At the RPBE level, Cl at the Σ5 (210)/[001] symmetric tilt GB in body-centred cubic Mo (one solute atom per 0.89 nm²) (remark: the same calculation in r2SCAN missed its lab check) shows a segregation energy from a substitutional site in bulk Mo (negative if bound) (most stable site) of -2.34 eV.

According to r²SCAN+rVV10, the reaction Si2Cl6(g) + H* → SiCl3* + SiHCl3(g) (exchange with a surface group; the two bonds swap partners) at a surface Ge atom next to Si on Si(001)-2×1 with H termination (2.36 nm² cell) has a zero-point correction to the activation barrier (from the adsorbed state) of -0.04 eV, a zero-point correction to the transition-state energy (relative to the separated reactants) of -0.02 eV, a zero-point correction to the adsorption energy before reaction of 0.02 eV and a zero-point correction to the reaction energy (from the separated reactants to the separated products) of 0.03 eV.

At the r²SCAN-D4//ωB97X-D3(BJ) level, dissociative ionization of gaseous VOBr2 into VBr2 + O⁺ + 2 e⁻ by electron impact (remark: not checked against measurements) shows a thermochemical threshold energy at 0 K of 19.92 eV.

At the harmonic transition-state theory on optB88-vdW//rev-vdW-DF2 level, the surface reaction cyclo[CH(O)CH2CH2CHCHCH2CH2CH](ads) → cyclo[CCH2CH2CH(O)CHCH2CH2CH](ads) + H(ads) on Rh(111) (remark: the same calculation in rev-vdW-DF2 missed its lab check on barriers) shows a log10 of the forward rate constant in s⁻¹ (200 °C) of 9.9, a log10 of the forward rate constant in s⁻¹ (300 °C) of 10.4, a log10 of the forward rate constant in s⁻¹ (400 °C) of 10.8 and a log10 of the backward rate constant in s⁻¹ (300 °C, per site at unit coverages) of 6.5.

At the HSE06 ΔSCF on r²SCAN geometries level, a Ga atom (with a share of the trapped electrons; neighbours O at 1.88, 1.90 and 1.92 Å; nearest metal Ga at 2.65 Å; 3.6 Å from the defect) at an O vacancy holding one H (charge -1; as H on metal; the missing O was bonded to 1 In and 2 Zn; nearest metals Zn at 1.9 Å, In at 2.2 Å, Zn at 2.4 Å, Ga at 3.0 Å and Zn at 3.5 Å) in InGaZnO4 in the amorphous state (remark: not checked against measurements; a learned potential made the glass; metals trap two of the electrons, and in HSE06 such forms are almost never as stable as charge +1; without the cell's charged background, about 0.2 eV higher per unit of positive charge) shows a core-level Ga 2p binding-energy shift (relative to its element's mean in the defect-free film) of -0.77 eV.

At the PBEsol level, Be-doped rutile TiO2 with 1 Be replacing Ti and 2 interstitial H per 8 formula units (lowest arrangement found, stress-free, space group P1, the ideal rutile cell's axes a ≤ b, single domain at 0 K and fixed strain) (remark: the same calculation in r2SCAN+rVV10 missed its lab check; the rutile cell is partly reconstructed; the cell is polar, so this may be a frozen ferroelectric's response; undoped rutile TiO2 comes out much too soft) shows a mean static permittivity of 59.2, a static permittivity along a of 51.5, a static permittivity along b of 70.6 and a static permittivity along c of 55.5.

According to ωB97M-V//ωB97X-D3(BJ), the gas-phase dissociation Zr(MeCp)2(OMe)⁺ → Zr(MeCp)2 + OCH3⁺ (rearranged) (remark: not checked against measurements) has a dissociation energy at 0 K of 6.56 eV.

At the r²SCAN on HSE06 geometries level, the Sn(Hf) defect in monoclinic hafnium(IV) oxide (charge -1, spin 1/2, about C1 symmetry, nucleus: O with 2 Hf at 2.01 to 2.10 Å and 1 Sn at 2.06 Å, 2.06 Å from the atom with the most spin) (remark: this charge is never the stable one; in a test radical the isotropic part was over 25% off the all-electron value) shows an isotropic ¹⁷O hyperfine coupling a of -62.8 MHz and an axial ¹⁷O hyperfine coupling b (A∥ = a + 2b) of -9.26 MHz.

At the harmonic transition-state theory on RPBE//rev-vdW-DF2 level, SiCl3CH3(ads) → CH3(ads) + SiCl3(ads) on C54-phase TiSi2(111) with Si termination shows a log10 of the backward rate constant in s⁻¹ (300 °C, per site at unit coverages) of -4.3 and a log10 of the reaction probability per collision from the gas (300 °C) of -25.6.

According to transition-state theory on rev-vdW-DF2//r²SCAN+rVV10, MoCl5 adsorbed on a full inhibitor layer of ethanol (bound by EtOH + OH* → C2H5O* + H2O; 5.4 per nm²) on amorphous Al2O3 with 7.2 OH/nm² (1.11 nm² cell) (remark: not checked against measurements; one patch of a glass that a learned potential made; the slab has a lower form; with estimated vibrations) has a log10 of the rate constant of molecular desorption in s⁻¹ (250 °C) of 12.6.

According to rev-vdW-DF2, MoO2 on Si-terminated tetragonal MoSi2(112) at an initial Si adatom coverage of 16.9 × 10¹⁴ cm⁻² (1.24 nm² cell) (remark: the surface itself rearranges; the layer rearranges into a lower form than its reference; the layer has a lower arrangement that the search missed) has a shortest bond from adsorbate Mo to surface Si of 2.41 Å, a shortest bond from adsorbate Mo to surface Mo of 3.15 Å, a shortest bond from adsorbate O to surface Si of 1.65 Å and a longest Mo-O bond length within the adsorbate of 2.41 Å.

At the HISS level, substitutional N on the O site in amorphous In-Zn-O (In:Zn = 1:1) (Fermi level at the conduction band minimum, against ½N2 and ½O2) (remark: a learned potential made the glass; not checked against measurements, and a related check on crystals missed; a single hole may be bound too weakly) shows a standard deviation over sites of the formation energy (charge 0) of 0.29 eV.

According to HSE06 ΔSCF, a Si atom (bonded to 3 O at 1.62 to 1.65 Å and 1 Ge at 2.42 Å; 0.2 Å into the amorphous SiO2 from the interface) in a stack of unstrained Si0.5Ge0.5(001) with an overlayer of SiO2 (remark: atoms' shifts narrowly missed their lab check; one small model of the interface; the alloy is an ordered stand-in; the frozen core made Si's shifts 12% too large in test molecules; includes this model's interface dipole) has a core-level Si 2p binding-energy shift (relative to the mean line inside the Si0.5Ge0.5) of 2.68 eV.

Experiment gives IrSi (Pnma) a work function of 5.08 eV (photoemission in UHV). According to rev-vdW-DF2, a (111) slab of orthorhombic iridium monosilicide (Pnma) (outer planes as cut: Si/Ir/Si2/Ir at depths of 0.0/0.2/0.3/0.5 Å, axes: 5.6 × 3.3 × 6.3 Å) (remark: not checked against measurements) has a work function of 4.82 eV.

At the ωB97X-D3(BJ) level, gaseous NF2Cl⁻ (doublet, in loosely held pieces, anion of: chlorodifluoroamine) shows a zero-point energy of 0.182 eV.

At the PBEsol level, polar orthorhombic (Pca21) Hf0.5Zr0.5O2 with Si on 3.12% of the cation sites and uncompensated vacancies on 1.56% of the O sites (stress-free, one quasi-random Zr16Hf15SiO63 cell, single domain, axis 1 the long one and 3 along the polarization as counted from fluorite) (remark: not checked against measurements) shows a piezoelectric constant d33 of -1.6 pm/V, a piezoelectric constant d31 of -2.6 pm/V, a piezoelectric constant d32 of -2.8 pm/V, a piezoelectric constant d15 of -2.4 pm/V, a piezoelectric constant d24 of 9.1 pm/V and a piezoelectric constant d33,f of a clamped film (along c) of -3.26 pm/V.

According to r2SCAN, InGaZnO4 (R3m) with Tl on 11.1% of the In sites (1.4×10²¹ cm⁻³) (crystal with Ga and Zn in separate layers, periodic array of neutral dopants, at the undoped r2SCAN lattice, no spin-orbit coupling) (remark: not checked against measurements) has a calculated band gap of the undoped host of 1.749 eV and a calculated gap between the doped cell's filled and empty bands (at the sampled k-points) of 1.620 eV.

According to HSE06+rVV10 on r²SCAN+rVV10 geometries, single Ir atom on freestanding GaS monolayer with one S vacancy in the top S layer (remark: not checked against measurements; the highest hop lies on one face, not in the crossing) has a barrier to pass through the sheet from its deepest site of 6.07 eV.

At the r2SCAN level, F migration by the interstitial mechanism in Al (Fm-3m) (path: the lowest for long-range travel) (remark: the same calculation in PBEsol missed its lab check) shows a lowest principal value of the saddle's elastic dipole less the ground state's orientation average (positive if it expands the crystal) of 1.7 eV, a middle principal value of the saddle's elastic dipole less the ground state's orientation average (positive if it expands the crystal) of 2.7 eV and a highest principal value of the saddle's elastic dipole less the ground state's orientation average (positive if it expands the crystal) of 2.8 eV.

According to HISS, the Pd(Si) defect in β-trisilicon tetranitride (P6_3/m) (net spin 1 μB at charge -3 and 0 μB at charge -4) (remark: an unsure charge correction) has a mass-weighted displacement ΔQ between the charge states (-3/-4) of 5.58 amu^½ Å and a largest displacement of an atom between the charge states (-3/-4) of 0.49 Å.

According to ωB97M-V//ωB97X-D3(BJ), the gas-phase dissociative electron attachment e⁻ + SbHMe → SbMe⁻ + H (remark: not checked against measurements) has a thermochemical threshold energy at 0 K of 1.63 eV.

According to r²SCAN-D4//ωB97X-D3(BJ), gaseous TaO(OH)3 (name: trihydroxooxotantalum) (remark: not checked against measurements; the ion is at best metastable) has an adiabatic electron affinity of -0.23 eV and an anion vertical detachment energy of 1.21 eV.

According to r2SCAN, an O atom (bonded to 3 In and 1 Zn; 3.80 Å from the defect) at interstitial H (charge +1; as a hydroxyl; nearest metals Zn at 2.2 Å, Ga at 2.4 Å, Zn at 2.4 Å, In at 2.6 Å and In at 2.8 Å) in amorphous In-Ga-Zn-O (In:Ga:Zn = 2:1:1) (remark: such values missed their lab check; a learned potential made the glass) has a quadrupole coupling C_Q of ¹⁷O of -4.07 MHz and a field-gradient asymmetry η of 0.15.

According to r²SCAN+rVV10//rev-vdW-DF2, *CH3C(C)C(CH)CH2 → *CH3C(C)C(C)CH2 + *H over Ru(10-15) (remark: not checked against measurements) has a reaction energy (each species adsorbed separately) of -0.87 eV.